## PdTeSe (P3m1)
GGA-PBE results
density of states within about 0.4 eV of the Fermi level: 0.410 states/eV per atom

## TaVC (P3m1), neutral V-on-Ta antisite, 27-atom cell, from the pure elements
r²SCAN results
defect formation energy: 0.2 eV

## Ag2Mg3Zn (P63/mmc)
DFT-LDA results
remark: doubtful: the cell and its end members may not have kept one structure
energy of mixing from AgZn2 and AgMg2 in the P63/mmc structure: -33.62 meV/atom

## CdZn3S2Se2 (P3m1), In substituting for Zn (site 1 of 3), 8.33% In
GGA-PBE results
calculated widest gap near the Fermi level: 0.614 eV
calculated gap between filled and empty levels: 0.000 eV

## Sr2HfRuO6 (I4/m), Cl at the O position (ClO) (6-fold site), 16.7% Cl doping
GGA-PBEsol results
net spin moment of the cell: 0.922 μB
largest spin moment on one atom: 0.523 μB

## Ge3SnSi2N8 (Pm)
PET-MAD-S 1.6 (machine-learned potential) results
volume: 12 Å³ per atom

## LuCu4Al8 (Immm), neutral Al monovacancy (VAl) (14-fold site), calculated in a cell of 26 atoms
GGA-PBE results
mean outward shift of the defect site's first shell of neighbours: -0.027 Å
largest shift of a host atom: 0.091 Å

## wurtzite GaN (P63mc), under +1% of biaxial strain in the (0001) plane
GGA-PBEsol results
lattice constant a: 3.213 Å
lattice constant c: 5.159 Å
measured: unstrained GaN (hexagonal, P63mc): a = 3.19, c = 5.177 Å (polycrystal, powder X-ray diffraction)

## CoNi2Al3 (Cmmm), (100) surface, 8.1 Å thick film
PET-OMat-S (machine-learned potential) results
surface energy: 1.6 J/m²

## NiCu2Al3 (P-3m1), (10-10) surface, 7.1 Å thick film
GGA-PBE results
remark: doubtful: it includes the strain energy of another functional's geometry
surface energy: 1.3 J/m²

## ordered Mg0.5Zn0.5O (Pmn21)
HSE06@PBE results
calculated smallest direct gap: 3.530 eV
measured: Mg0.5Zn0.5O (alloy, P63mc): band gap = 4.5 eV (film)

## HfZr3Se2S6 (C2)
PET-OMAD-S (machine-learned potential) results
remark: doubtful: the cell and its end members may not have kept one structure
energy of mixing from HfZr3S8 and HfZr3Se8 in the C222 structure: 10.97 meV/atom

## Ba2OS (R-3m), neutral Ba monovacancy (VBa), calculated in a cell of 28 atoms
GGA-PBEsol results
mean outward shift of the defect site's first shell of neighbours: 0.299 Å
largest shift of a host atom: 0.436 Å

## Na5H7Se4O18 (P-1), S substituting for O (site 9 of 9), 1 in 18
r²SCAN results
lattice constant a: 6.037 Å
lattice constant b: 7.322 Å
lattice constant c: 10.13 Å
mean distance from the doped site to its 2 nearest neighbours: 1.344 Å
change in volume per atom: 6.183 %

## ordered Ga0.75Al0.25N (Pm), Si at the Ga position (SiGa) (site 1 of 3), 1-in-12 replacement
GGA-PBEsol results
calculated widest gap near the Fermi level: 2.479 eV
calculated gap between filled and empty levels: 0.000 eV
measured: Ga0.75Al0.25N (alloy, amorphous): optical gap = 4.1 eV (film, from transmission cutoff near 300 nm, UV-visible transmission)

## CeNiAs (P63/mmc), neutral Ce monovacancy (VCe), calculated in a cell of 24 atoms
GGA-PBE results
net spin moment of the cell: 3.719 μB
largest spin moment on one atom: 0.495 μB